First-principles data

Compound, Space group, Case, Method, Result, experiment
orthorhombic K2PtAs2, "Cmcm, orthorhombic", temperature: 300, Boltzmann equation in r²SCAN, "mean relative phonon linewidth at 300 K (BTE, r2SCAN) 11.03 %", -
C4N4S3, P21/m, -, r²SCAN+rVV10, average volume per atom 14.4 Å³/atom, "C4N4S3 (Pbcn): volume 16.31 Å³/atom (293 K, diffraction)"
tetragonal BaGa4, "I4/mmm, tetragonal", -, r²SCAN, ΔEf -0.51 eV atom⁻¹, -
tetragonal LaNiPN, "P4/nmm, tetragonal", -, r²SCAN, average volume per atom 14.7 Å³/atom, -
monoclinic Al2Se3, "Cc, monoclinic", -, HSE06, calculated electronic band gap 3.05 eV, "band gap 3.1 eV (α, monoclinic)"
K2SiN2, I-42d, -, r²SCAN, net magnetic moment μ 0.00 Bohr magnetons per atom, -
orthorhombic ordered Mg0.5Cd0.5Se, "Pmn2_1, orthorhombic", -, r²SCAN+rVV10, bulk modulus B 52 GPa, -
orthorhombic Li4MgN2, "Immm, orthorhombic", -, r²SCAN, net magnetic moment μ 0.00 Bohr magnetons per atom, -
rhombohedral Zr4PbC3, "R-3m, rhombohedral", -, r²SCAN, crystallographic density Dx 7.95 g/cm3; signed distance to the hull of all other phases (positive above) 22 meV per atom; cohesion energy 6.95 eV atom⁻¹; density of states at the Fermi energy 0.32 per eV per atom, -
monoclinic Sc2Cr2TiO8, "C2/m, monoclinic", -, r²SCAN, bulk modulus B 192 GPa, -
TiAl2, Cmmm, (151) surface, r²SCAN, surface energy σ 1.85 J/m², -
tetragonal CaAg2SnS4, "P-42m, tetragonal", -, r²SCAN, net magnetic moment μ 0.00 Bohr magnetons per atom, -
cubic FePd10B3, "Fm-3m, cubic", -, r²SCAN, maximum local magnetic moment 3.66 μB; saturation magnetic polarisation Js 0.00 T; abs(P(EF)) 0.00 %; magnetic energy difference ΔE = E_other − EFM (lowest-energy other order) -28 meV per magnetic atom, -
orthorhombic MgVO3, "Pnma, orthorhombic", -, DFT (HSE06), bandgap of the HSE06 calculation used as input to G0W0 2.03 eV, -
rhombohedral BaPb2As2, "R-3m, rhombohedral", -, rev-vdW-DF2, crystallographic density Dx 7.26 g/cm3; signed distance to the hull of all other phases (positive above) -68 meV per atom; density of states at the Fermi energy 0.01 per eV per atom, -
(10-13)-oriented hexagonal Sc3Sn surface, "P6_3/mmc, hexagonal", -, r²SCAN, surface energy σ 1.28 J/m², -
(011)-oriented monoclinic PtC8S4F12 surface, "P2_1/c, monoclinic", -, r²SCAN+D4, surface energy σ 0.07 J/m², -
triclinic Tl2GeS3, "P-1, triclinic", -, "HSE06, with r²SCAN's spin-orbit correction", calculated energy gap of the cell's light-absorbing material 2.13 eV, band gap 2.3 eV
monoclinic In3AsTe3, "Cm, monoclinic", -, r²SCAN+rVV10, shear modulus G 18 GPa; E-modulus 45 GPa, -
tetragonal NdFeSi3, "I4mm, tetragonal", -, r²SCAN, shear modulus G 73.8 GPa; E-modulus 184 GPa, -
monoclinic C6F8, "P2_1/c, monoclinic", -, r²SCAN+D4, crystallographic density Dx 2.15 g/cm3; signed distance to the hull of all other phases (positive above) 352 meV per atom, -
sulvanite-type Cu3TaTe4, -, -, r²SCAN+rVV10, shear modulus G 25 GPa; E-modulus 61 GPa, -
orthorhombic Sb2Se5, "Fdd2, orthorhombic", -, r²SCAN+rVV10, net magnetic moment μ 0.00 Bohr magnetons per atom, -
tetragonal CaRu2Ge2, "I4/mmm, tetragonal", -, r²SCAN, ΔEf -0.56 eV atom⁻¹, -